Simulation summary

Task: estimate the r2SCAN result for Sr2Si5N8 (space group #9).
Answer: heat of formation -1.38 eV per atom

Task: estimate the r2SCAN result for Li8Ag32AuF39 (space group P1) (no spin).
Answer: heat of formation -1.50 eV per atom

Q: What does r2SCAN give for HfSnO4 (space group Pmma)?
A: The heat of formation is -2.81 eV per atom.

Task: estimate the r2SCAN result for Mg2Ir5ZnB2 (space group #127).
Answer: heat of formation -0.51 eV per atom

Q: What does r²SCAN+rVV10 give for Ca2BiRu2O7 (space group #36)?
A: The heat of formation is -1.89 eV per atom.

Task: estimate the r²SCAN+rVV10 result for MgIn2S4 (space group #227).
Answer: heat of formation -1.06 eV per atom

Experimentally, CeSi2 (I41/amd) has a formation enthalpy of -50 kcal/mol (298 K).
Task: estimate the r2SCAN result for CeSi2 (space group I41/amd).
Answer: heat of formation -0.68 eV per atom

Q: What does r²SCAN+U give for Na2V(PO4)2 (space group #147)?
A: The heat of formation is -2.50 eV per atom.

Q: What does r2SCAN give for NbV7S14 (space group #147)?
A: The heat of formation is -1.11 eV per atom.

Q: What does HSE06 give for NaLi2Gd2AlSi2O8F4 (space group Ibca)?
A: The heat of formation is -3.20 eV per atom.

Task: estimate the r2SCAN result for Mn3NiSb3 (space group #62).
Answer: heat of formation -0.18 eV per atom

In the lab, CsNO3 (P31) shows a formation enthalpy of -506.1 kJ/mol (298.15 K, National Bureau of Standards evaluation of thermochemical measurements).
Task: estimate the HSEsol result for CsNO3 (space group R3m).
Answer: heat of formation -1.07 eV per atom

Q: What does r2SCAN give for Ba3Al12S20 (space group Pm)?
A: The heat of formation is -1.49 eV per atom.

Q: What does HSE06 give for Ba8Al12O25 (space group #215)?
A: The heat of formation is -3.08 eV per atom.

Q: What does r2SCAN give for La3NdSi4O5N6 (space group P213)?
A: The heat of formation is -2.38 eV per atom.

Q: What does r2SCAN give for Ca2AlNbO6 (space group R-3)?
A: The heat of formation is -3.28 eV per atom.